Computed values

compound & symmetry & case & lab value & functional & result \\
\hline
Li1 Os1 Sn1 Ta1 & #216 & - & - & r2SCANh & calculated smallest direct gap 2.249 eV \\
Cd1 Cu2 Se4 Si1 & #121 & - & - & optB86b-vdW+U & calculated smallest direct gap 0.625 eV \\
RbBrF2 & R-3m & - & - & RS-DDH & calculated smallest direct gap 7.322 eV \\
α-NbO2 & I41/a & +1% biaxial strain in the (001) plane & - & DSH & calculated smallest direct gap 1.699 eV \\
delafossite silver aluminate & #166 & - & - & WC & calculated smallest direct gap 2.829 eV \\
Al1 In1 Se3 & #36 & biaxially strained by -1.5% in the (010) plane & - & DD-RSH-CAM & calculated smallest direct gap 2.657 eV \\
C7H4Cl2O & P21 & - & - & HISS & calculated smallest direct gap 4.234 eV \\
Tl2LiGaF6 & Fm-3m & - & - & r2SCAN & calculated smallest direct gap 4.691 eV \\
C6H6N2O2Te & P-1 & at 1 GPa & - & r2SCAN+D4+SOC & calculated smallest direct gap 2.286 eV \\
Br6 Rb1 Ta1 & #166 & at the lattice parameters of RbTaCl6 & - & HSE06 & calculated smallest direct gap 2.840 eV; hole mass (harmonic mean over directions) 1.145 m_e \\
SnWO5 & C2 & - & - & HSE06 & calculated smallest direct gap 3.947 eV \\
H2 La2 S1 Te1 & #164 & uniaxially strained by +3% along [1-100], zero transverse strain & - & WC & calculated smallest direct gap 1.649 eV \\
Ge1 O3 Sn1 & #148 & - & - & PBEsol0 & calculated smallest direct gap 4.578 eV \\
HgBH5 & C2/c & - & - & GLLB-SC & calculated smallest direct gap 1.425 eV \\
MgHg3S4 & R3m & +3% biaxial strain in the (11-20) plane & - & HSE06 & calculated smallest direct gap 0.762 eV \\
SiO2 (silica) & #4 & - & SiO2 (P42/mnm): optical gap = 8.75 eV (single crystal, 290 K, optical absorption threshold) & HSE06 & calculated smallest direct gap 7.419 eV \\
Ge1 Li2 Se4 Zn1 & #31 & - & Ge1 Li2 Se4 Zn1 (monoclinic, Pc): band gap = 2.5 eV (approximate value) & LDA & calculated smallest direct gap 1.220 eV \\
F2 H2 Sn1 & #15 & at 4 GPa & - & DD-RSH-CAM & calculated smallest direct gap 8.112 eV \\
Ag1 Au1 Ge1 O2 & #15 & at the lattice parameters of AgAuSnO2 & - & B1WC & calculated smallest direct gap 2.294 eV \\
Mg2 O6 Sn3 Zn1 & #8 & - & - & HSE06 & calculated smallest direct gap 2.783 eV; hole mass (harmonic mean over directions) 0.792 m_e \\
Al5NPAs3 & R3m & - & - & HSE12s & calculated smallest direct gap 0.576 eV \\
In3Al3P2As4 & P3m1 & -0.75% biaxial strain in the (0001) plane & - & vdW-DF3-opt1 & calculated smallest direct gap 0.444 eV \\
scheelite-type lutetium orthovanadate & - & uniaxially strained by +2.4% along [100], zero transverse strain & unstrained LuVO4 (I41/amd): band gap = 3.8 eV (single crystal) & SG4 & calculated smallest direct gap 2.487 eV \\
Cd2Zn3S3Te2 & R3m & on the lattice of Mg2Zn3S3Te2 & - & B3LYP & calculated smallest direct gap 1.651 eV \\
H8 Si1 & #119 & - & - & rev-vdW-DF2 & calculated smallest direct gap 7.187 eV \\
C7H5FO2 (fluorobenzoic acid) & #4 & - & - & DD-r2SCANH & calculated smallest direct gap 4.766 eV \\
Hf2 Pb3 S7 & #139 & - & - & HSE06 & calculated smallest direct gap 2.017 eV; hole mass (harmonic mean over directions) 0.824 m_e \\
C1 Ga2 S1 & #122 & at the lattice parameters of Al2CS & - & r2SCAN & calculated smallest direct gap 1.980 eV \\
C14H12Ag2F6N4O4 & #2 & - & - & r2SCAN+D3(BJ) & calculated smallest direct gap 3.123 eV \\
orpiment (As2S3) & P21/c & - & As2S3 (phase not stated): smallest direct gap = 2.8 eV (single crystal, absorption) & HSE06+D3(BJ) & calculated smallest direct gap 2.975 eV \\
Al4 Ga1 In1 P2 Sb4 & #8 & at the lattice parameters of InGaAl4Sb4As2 & - & HSE06 & calculated smallest direct gap 0.698 eV \\
Nb1 O4 Rb3 & #121 & biaxially strained by +3% in the (100) plane & - & HSE06 & calculated smallest direct gap 4.640 eV; energy relative to the unstrained cell 4.693 meV/atom; mean in-plane stress, positive in tension 1.061 GPa \\